VMgO3 [Cmcm] was studied in r2SCAN, Reuss's bound at 300 K, where its Reuss bulk modulus at 300 K by r2SCAN equals 116.9 GPa.

Within r2SCAN+rVV10, the (110) surface of MgZn3Se4 [P-43m] is found to have a surface energy of 0.57 J/m².

Fe2GeO5 [P-1] was studied in r2SCAN+U, where its density equals 4.95 g/cm³ and its energy above competing phases equals 28 meV/atom.

V5S4 [I4/m] was studied in r2SCAN, where its formation energy equals -1.08 eV per atom.

Within r2SCAN, gamma-MnSe is found to have a formation energy of -0.94 eV per atom. In the lab, MnSe (Fm-3m) shows a formation enthalpy of -154.9 kJ/mol.

Within r2SCAN with the coupling to phonons, In3Ag2Mg [P-4m2] (spin-orbit: if heavy) is found to have a Sommerfeld coefficient γ in r2SCAN, with any correction for spin-orbit coupling of 7.60 mJ/(mol K²).

HfCa2O4 [C2/m] was studied in DD-RSH-CAM with spin-orbit coupling, where its calculated band gap equals 6.32 eV.

Within r2SCAN, the (100) surface of PrNi2As2 [P4/nmm] (no spin) is found to have a surface energy of 1.05 J/m².

Within a calculation of effective masses (r2SCAN on HSE06's structure, without spin-orbit coupling), Ba4SiBr4 [C2/m] (remark: or more) is found to have a hole mass in the heaviest direction of 50 mₑ.

Hg2Cd2ZnTe5 [C2] was studied in TASK, where its calculated excess of the least direct gap over the band gap in TASK equals 0.00 eV.

TaTi2Ge2 [P4/mbm] was studied in the bands' velocities (r2SCAN, with PBEsol's spin-orbit correction), where its plasma energy in r2SCAN equals 3.32 eV.

Within r2SCAN, a (010)-oriented Be2MgTe3 surface [Cmc21] is found to have a surface energy of 0.35 J/m².

beta-Zn2P2O7 was studied in HSE06, of the electrons alone, at long wavelengths, where its birefringence equals 0.027 and its refractive index equals 1.709.

Th5GeAs4 [Immm] was studied in the Boltzmann equation for a metal (r2SCAN, scaled by Ziman's formula, with PBEsol's spin-orbit correction), where its phonon-limited resistivity at 77 K by Ziman's formula in r2SCAN, with any correction for spin-orbit coupling equals 3.81 μΩ cm.

Mg4HgS5 [C2/m] was studied in r2SCAN+rVV10, where its binding energy of the indirect exciton with the ions' screening equals 0.0590 eV, its binding energy of the lowest exciton with the ions' screening equals 0.0590 eV, its radius of the lowest exciton with the ions' screening equals 9.5 Å, its phonon energy under which nine tenths of the ions' screening lies equals 51 meV and its share by which the ions weaken the binding of the lowest exciton, be it direct or indirect equals 64 %.

Within r2SCAN, K4CdP2 [R-3m] is found to have a bulk modulus of 18 GPa.

RuY3O7 [C2221] was studied in Boltzmann equation in r2SCAN (remark: without scattering by spins), where its ratio of the lattice thermal conductivity in r2SCAN at 300 K in the best direction to that in the worst equals 1.79, its lattice thermal conductivity in r2SCAN at 300 K in the worst direction equals 1.70 W/(m K) and its mean lattice thermal conductivity at 300 K by the Boltzmann equation in r2SCAN equals 2.17 W/(m K).

a (01-13)-oriented Cu2PtSc3 surface [P-3m1] was studied in r2SCAN, where its work function equals 3.45 eV.

PbGeO3 [R-3] was studied in derived from AMSET without the carriers' screening of phonons (r2SCAN's bands fitted to HSE06's, with spin-orbit coupling), and from the phonons' Boltzmann equation (r2SCAN+rVV10), where its peak figure of merit with holes at 900 K for the lattice scaled from 300 K equals 0.1131.

ordered Cd0.25Zn0.75O [P3m1] was studied in HSE06, where its calculated least direct gap equals 1.70 eV and its calculated band gap with spin-orbit coupling equals 1.70 eV. Measurements on Cd0.25Zn0.75O (alloy, P63mc) find a band gap of 2.46 eV (film, near-band-edge luminescence).

Within r2SCAN+D4, AsTeSe4 [C2/m] is found to have a shear modulus of 14 GPa and a Young's modulus of 37 GPa.

Sn2Ba3N2 [P21/m] was studied in r2SCAN, where its volume equals 29.2 Å³ per atom.

a (311)-oriented InY4Li2Ge4 surface [C2/m] was studied in r2SCAN, where its surface energy equals 1.03 J/m².

Within r2SCAN, a (211)-oriented Ni4Co4Fe surface [I4/mmm] is found to have a surface energy of 2.56 J/m².